Ti2N2S in Cmc21, orthorhombic by SevenNet-l3i5+D3(BJ) (machine-learned potential) → lowest optical phonon frequency at Γ (imaginary shown as negative) 73.11 1/cm
L12-ordered NiPt3 by DFT-PBE → electronic density of states near the Fermi level (within about 0.4 eV) 1.450 states/eV per atom, largest local spin magnetic moment μ_spin 0.898 μ_B
SnAl5 in C2/m, monoclinic by SevenNet-0 (machine-learned potential) (remark: doubtful: it relaxed to a cell whose proportions differ from the given one's by over 8%) → compression modulus 52 GPa
In6P5As in P3m1 by SevenNet-0 (machine-learned potential) (remark: without LO-TO splitting) → highest-frequency Γ mode without LO–TO splitting 316 1/cm
rock-salt SrTe, biaxial ε_∥ = +1.5%, (001) plane by DFT-PBEsol → mass density 4.813 g/cm³, average nearest-neighbor distance ⟨d_NN⟩ 3.295 Å, shortest Sr–neighbor distance in the first coordination shell 3.295 Å, distance from strontium to the furthest atom in its first coordination sphere 3.357 Å, out-of-plane strain normal to (001) -0.359 %; vs lab value: unstrained SrTe (rock-salt, Fm-3m): density = 4.83 g/cm³
Pt4GeSi3 in R3m by DFT-PBE (remark: doubtful: it includes the strain energy of another functional's geometry) → formation energy -0.47 eV per atom
InGaS2 in P-6m2, hexagonal, biaxial ε_∥ = +2.25%, (0001) plane by PBE+D3(BJ) → mean atomic volume 24.6 Å3/atom
Au2Nb3S6Te in P-62m, hexagonal by DFT-PBEsol → electronic density of states near the Fermi level (within about 0.4 eV) 0.368 states/eV per atom
manganite (HMnO2) by DFT-PBEsol (remark: not the ground state) → net magnetic moment μ 0.99 μ_B/atom
Zn2AsBr in R3m, rhombohedral, +2.25% strain along [11-20], no Poisson relaxation by DFT (LDA) (remark: without LO-TO splitting) → highest-frequency Γ mode without LO–TO splitting 270 1/cm
tetradymite-type Sb2SeTe2, under uniaxial strain of +1.5% in the [11-20] direction by PBEsol0 (remark: doubtful: the step to a band edge, which was taken from another method's bands, may not hold here) → calculated E_g (direct) 0.158 eV; vs lab value: unstrained Sb2SeTe2 (R-3m): band gap = 0.34 eV (296 K, optical transmission)
Cr2SbO6 in P42/mnm by PBE+U → mean atomic volume 10.9 Å3/atom
Nb2S5 in I4/mmm, tetragonal, pressure: 7.5 GPa by DFT (LDA) → electronic density of states near the Fermi level (within about 0.2 eV) 0.378 states/eV per atom
Ta3VSe10 in Cm, monoclinic, biaxial ε_∥ = +1%, (001) plane by MACE-MPA-0 (machine-learned potential) (remark: doubtful: it relaxed to a cell whose proportions differ from the given one's by over 8%) → strain energy per atom 0.788 meV atom⁻¹, avg. in-plane stress (+ = tension) 0.407 GPa
Co2SiGe in P4/mmm, tetragonal, under uniaxial strain of -1% in the [110] direction by DFT (LDA) → electronic density of states near the Fermi level (within about 0.2 eV) 0.913 states/eV per atom, average electron speed at the Fermi level 2.887 10⁵ m/s, spin polarisation in the vicinity of the Fermi level -33.41 %, largest local spin magnetic moment μ_spin 0.368 μ_B, strain energy per atom -0.126 meV atom⁻¹, uniaxial normal stress (compression negative) 0.897 GPa
SnSb7 in R3m, rhombohedral by DFT-PBE → mean atomic volume 31.6 Å3/atom
Pb2HfTiO6 in Pmm2, orthorhombic by SevenNet-l3i5 (machine-learned potential) (remark: without LO-TO splitting) → highest-frequency Γ mode without LO–TO splitting 688 1/cm
PtTe2, two-dimensional (2D) nanosheet by DFT-PBE → E_vac − E_CBM 4.03 eV
wurtzite CdS in P63mc by DFT-PBE → lowest optical phonon frequency at Γ (imaginary shown as negative) 43.43 1/cm
cubic CsSnBr3, biaxial ε_∥ = +1.2%, (111) plane by PET-MAD-S 1.6 (machine-learned potential) → strain energy per atom 0.887 meV atom⁻¹, avg. in-plane stress (+ = tension) 0.302 GPa
4H-CdI2 in P63mc by rVV10 → mean atomic volume 36.5 Å3/atom; vs lab value: CdI2 (P3m1): volume = 35.47 Å³/atom (diffraction)
alpha-SnO in P4/nmm, tetragonal, biaxial ε_∥ = -0.75%, (001) plane by PBE+D3(BJ) (remark: without LO-TO splitting) → highest-frequency Γ mode without LO–TO splitting 463 1/cm
Hf3TiCN3 in P4mm, +1% biaxial strain in the (110) plane by MACE-MPA-0 (machine-learned potential) → mean atomic volume 11.5 Å3/atom
LiScF4 in R-3m, at 1.5 GPa by DFT-PBE → (V − V_0)/V_0 -2.340 %
Sb2Se3, two-dimensional (2D) nanosheet by DFT-PBEsol → IP 5.41 eV
TiS2 in I-42d by AM05 → m_e* 1.29 mₑ; vs lab value: TiS2 (C6 (CdI2 type), P-3m1): electron mass = 1.5 m_e (9e+20 carriers per cm³, 298 K, n-type, slightly Ti-rich)
Bi2S3, two-dimensional (2D) nanosheet, at the lattice parameters of Bi2Se3 by DFT-PBE → E_vac − E_CBM 5.72 eV
AgInAsI in R3m, rhombohedral by SevenNet-l3i5 (machine-learned potential) → isotropic shear modulus μ (Hill approximation) 11.95 GPa, VRH Young's modulus 31.90 GPa, single-crystal elastic constant C11 51.82 GPa, single-crystal elastic constant C12 22.01 GPa, single-crystal elastic constant C13 20.44 GPa, single-crystal elastic constant C33 59.42 GPa
phenacite-type Ge3N4, under uniaxial strain of -1.5% in the [0001] direction by DFT-PBEsol → average transverse strain 0.336 %
Cd5S2Se2Te in Imm2, orthorhombic by SevenNet-l3i5 (machine-learned potential) → formation energy -0.59 eV per atom
BaPbH4 in P-6m2, hexagonal by PET-OMat-S (machine-learned potential) (remark: without LO-TO splitting) → highest-frequency Γ mode without LO–TO splitting 1080 1/cm
Pb3Ti2SnO9 in Pm, monoclinic, biaxial ε_∥ = +1%, (001) plane by PBE+U (remark: doubtful) → m_e* 0.87 mₑ